crystal & symmetry & theory & result & experiment \\
\hline
Ca4TeS3 & Pm-3m & the RPA on formation and cohesion (on r²SCAN's orbitals) & atomisation energy per atom within the random phase approximation (RPA) 4.29 eV per atom; RPA energy of formation ΔE$_{f}$ -2.21 eV per atom & - \\
SrBeF4 & P21/c & the RPA on formation and cohesion (on r²SCAN's orbitals) & atomisation energy per atom within the random phase approximation (RPA) 5.15 eV per atom; RPA energy of formation ΔE$_{f}$ -3.88 eV per atom & - \\
CdAsP & I2$_{1}$2$_{1}$2$_{1}$, no. 24 & the RPA on formation and cohesion (on r²SCAN's orbitals) & atomisation energy per atom within the random phase approximation (RPA) 2.49 eV per atom & - \\
Ba$_{3}$CaP$_{2}$Cl$_{2}$ & Cm, no. 8 & the RPA on formation and cohesion (on r²SCAN's orbitals) & atomisation energy per atom within the random phase approximation (RPA) 3.88 eV per atom; RPA energy of formation ΔE$_{f}$ -1.89 eV per atom & - \\
Nb$_{2}$CS MAX phase & - & the RPA on formation and cohesion (on r²SCAN's orbitals) & atomisation energy per atom within the random phase approximation (RPA) 6.89 eV per atom; RPA energy of formation ΔE$_{f}$ -0.95 eV per atom & - \\
MgSiAsP & I2$_{1}$2$_{1}$2$_{1}$, no. 24 & the RPA on formation and cohesion (on r²SCAN's orbitals) & atomisation energy per atom within the random phase approximation (RPA) 3.47 eV per atom & - \\
tricalcium aluminate (Ca$_{3}$Al$_{2}$O$_{6}$) & I4/mmm, no. 139 & the RPA on formation and cohesion (on r²SCAN's orbitals) & atomisation energy per atom within the random phase approximation (RPA) 5.64 eV per atom; RPA energy of formation ΔE$_{f}$ -3.29 eV per atom & Ca3Al2O6 (Pa-3): formation enthalpy = -3587.8 kJ/mol, or -3.3805 eV/atom (298.15 K) \\
ScZr$_{3}$N & Pm-3m, no. 221 & the RPA on formation and cohesion (on r²SCAN's orbitals) & atomisation energy per atom within the random phase approximation (RPA) 6.03 eV per atom & - \\
Ti$_{3}$SnO$_{8}$ & Cmmm, no. 65 & the RPA on formation and cohesion (on r²SCAN's orbitals) & atomisation energy per atom within the random phase approximation (RPA) 5.92 eV per atom & - \\
8H-silicon carbide & P6$_{3}$mc, no. 186 & the RPA on formation and cohesion (on r²SCAN's orbitals) & atomisation energy per atom within the random phase approximation (RPA) 6.14 eV per atom; RPA energy of formation ΔE$_{f}$ -0.35 eV per atom & SiC (phase not stated): cohesive energy = 283 kcal/mol, or 6.14 eV per atom (heat of vaporization), formation enthalpy = -0.343 eV/atom (298 K) \\
Ti2PbC & P63/mmc & the RPA on formation and cohesion (on r²SCAN's orbitals) & atomisation energy per atom within the random phase approximation (RPA) 5.46 eV per atom & - \\
MgBeTe$_{2}$ & I-42d, no. 122 & the RPA on formation and cohesion (on r²SCAN's orbitals) & atomisation energy per atom within the random phase approximation (RPA) 3.04 eV per atom; RPA energy of formation ΔE$_{f}$ -0.80 eV per atom & - \\
SrAuP & P6$_{3}$/mmc, no. 194 & the RPA on formation and cohesion (on r²SCAN's orbitals) & atomisation energy per atom within the random phase approximation (RPA) 3.68 eV per atom; RPA energy of formation ΔE$_{f}$ -0.962 eV per atom & - \\
SrCa(CO$_{3}$)$_{2}$ & Pmc2$_{1}$, no. 26 & the RPA on formation and cohesion (on r²SCAN's orbitals) & atomisation energy per atom within the random phase approximation (RPA) 5.65 eV per atom; RPA energy of formation ΔE$_{f}$ -2.45 eV per atom & - \\
TiNb3Al2C2 & P3m1 & the RPA on formation and cohesion (on r²SCAN's orbitals) & atomisation energy per atom within the random phase approximation (RPA) 6.42 eV per atom & - \\
anti-Ruddlesden–Popper Ca$_{4}$As$_{2}$O & - & the RPA on formation and cohesion (on r²SCAN's orbitals) & atomisation energy per atom within the random phase approximation (RPA) 3.93 eV per atom & - \\
Hf4C3 & R-3m & the RPA on formation and cohesion (on r²SCAN's orbitals) & atomisation energy per atom within the random phase approximation (RPA) 7.59 eV per atom; RPA energy of formation ΔE$_{f}$ -0.92 eV per atom & - \\
cubic strontium disilicide & - & the RPA on formation and cohesion (on r²SCAN's orbitals) & atomisation energy per atom within the random phase approximation (RPA) 3.86 eV per atom; RPA energy of formation ΔE$_{f}$ -0.37 eV per atom & SrSi2 (I41/amd): formation enthalpy = -120.9 kJ/mol (298 K, Knudsen effusion mass spectrometry and weight loss) \\
Se & R-3 & the RPA on formation and cohesion (on r²SCAN's orbitals) & atomisation energy per atom within the random phase approximation (RPA) 2.36 eV per atom; RPA energy of formation ΔE$_{f}$ 0.01 eV per atom & Se (P3121): cohesive energy = 56.7 kcal/mol; Se (amorphous): formation enthalpy = 5 kJ/mol (relative to trigonal Se) \\
MgIn$_{2}$GeN$_{4}$ & Pc, no. 7 & the RPA on formation and cohesion (on r²SCAN's orbitals) & atomisation energy per atom within the random phase approximation (RPA) 4.02 eV per atom & - \\
Sr$_{6}$Ca$_{7}$H$_{26}$ & C2/m, no. 12 & the RPA on formation and cohesion (on r²SCAN's orbitals) & atomisation energy per atom within the random phase approximation (RPA) 2.58 eV per atom; RPA energy of formation ΔE$_{f}$ -0.51 eV per atom & - \\
MgTe & F-43m & the RPA on formation and cohesion (on r²SCAN's orbitals) & atomisation energy per atom within the random phase approximation (RPA) 2.90 eV per atom; RPA energy of formation ΔE$_{f}$ -1.103 eV per atom & MgTe (P63mc): formation enthalpy = -208 kJ/mol (powder, tabulated experimental enthalpy); MgTe (phase not stated): cohesive energy = 571 kJ/mol, or 2.96 eV per atom (heats of formation) \\
Zr$_{8}$N$_{5}$ & R-3m, no. 166 & the RPA on formation and cohesion (on r²SCAN's orbitals) & atomisation energy per atom within the random phase approximation (RPA) 6.94 eV per atom & - \\
barium triselenide (BaSe$_{3}$) & P-42$_{1}$m, no. 113 & the RPA on formation and cohesion (on r²SCAN's orbitals) & atomisation energy per atom within the random phase approximation (RPA) 3.49 eV per atom; RPA energy of formation ΔE$_{f}$ -1.264 eV per atom & - \\
HfBe5 & P6/mmm & the RPA on formation and cohesion (on r²SCAN's orbitals) & atomisation energy per atom within the random phase approximation (RPA) 3.94 eV per atom; RPA energy of formation ΔE$_{f}$ -0.22 eV per atom & - \\
ZrNbH$_{4}$ & P4/mmm, no. 123 & the RPA on formation and cohesion (on r²SCAN's orbitals) & atomisation energy per atom within the random phase approximation (RPA) 4.07 eV per atom & - \\
Cu3SbSe4 & I-42m & the RPA on formation and cohesion (on r²SCAN's orbitals) & atomisation energy per atom within the random phase approximation (RPA) 2.97 eV per atom; RPA energy of formation ΔE$_{f}$ -0.22 eV per atom & formation enthalpy = -178.6 kJ/mol (298 K, EMF) \\
Sc$_{5}$AsSe$_{4}$ & Immm, no. 71 & the RPA on formation and cohesion (on r²SCAN's orbitals) & atomisation energy per atom within the random phase approximation (RPA) 4.92 eV per atom & - \\
body-centered tetragonal lithium boron nitride & - & the RPA on formation and cohesion (on r²SCAN's orbitals) & atomisation energy per atom within the random phase approximation (RPA) 4.16 eV per atom; RPA energy of formation ΔE$_{f}$ -0.92 eV per atom & Li3BN2 (phase not stated): formation enthalpy = -534.5 kJ/mol (298 K, oxide melt solution calorimetry) \\
Ag$_{2}$CuPS$_{4}$ & I-4, no. 82 & the RPA on formation and cohesion (on r²SCAN's orbitals) & atomisation energy per atom within the random phase approximation (RPA) 3.16 eV per atom; RPA energy of formation ΔE$_{f}$ -0.28 eV per atom & - \\
B2 MgPd & - & the RPA on formation and cohesion (on r²SCAN's orbitals) & atomisation energy per atom within the random phase approximation (RPA) 3.21 eV per atom; RPA energy of formation ΔE$_{f}$ -0.74 eV per atom & - \\
Ba$_{2}$PCl & R-3m, no. 166 & the RPA on formation and cohesion (on r²SCAN's orbitals) & atomisation energy per atom within the random phase approximation (RPA) 3.95 eV per atom; RPA energy of formation ΔE$_{f}$ -1.93 eV per atom & - \\